Calculated properties

The (11-20) surface of MgNiO2 (R-3m) (7.5 Å film) was studied in LDA (remark: doubtful: it includes the strain energy of another functional's geometry), where its surface energy σ equals 2.29 J/m².
Within HSE06@PBE, Li$_3$Al$_2$GaO$_6$ (C2/m) is found to have a calculated largest energy gap near the Fermi level of 7.160 eV and a calculated HOMO-LUMO gap of 7.160 eV.
FeNiB (Ima2) was studied in PBEsol, where its density of electronic states g(E) within roughly 0.2 eV on either side of the Fermi level equals 0.783 states/eV per atom, its spin polarisation of the electronic states near the Fermi level equals -33.99 % and its highest spin moment of any atom equals 1.762 Bohr magnetons.
CdHgS$_2$(11$\bar{2}$0) surface (P3m1) (6.2 Å thin film) was studied in PBEsol, where its surface energy σ equals 0.32 J/m².
Within PBE, PtAs$_2$ (P$\bar{3}$m1) is found to have an average volume per atom of 19.0 Å^3/atom. In experiments on PtAs2 (Pa-3), the volume is 17.70 Å³/atom (diffraction).
A neutral native oxygen interstitial in Ge$_3$SiO$_8$ (C2) (24-atom supercell, referenced to the pure elements) was studied in MACE-MPA-0 (machine-learned potential), where its formation energy E$_f$ equals 1.58 eV.
NaLi$_3$C$_4$ (Pmm2) was studied in PBE, where its lattice parameter along the a axis equals 3.813 Å, its lattice parameter b equals 4.979 Å and its c equals 5.683 Å.
SnSi$_2$Ge (P3m1) was studied in PBEsol, where its average volume per atom equals 24.1 Å^3/atom.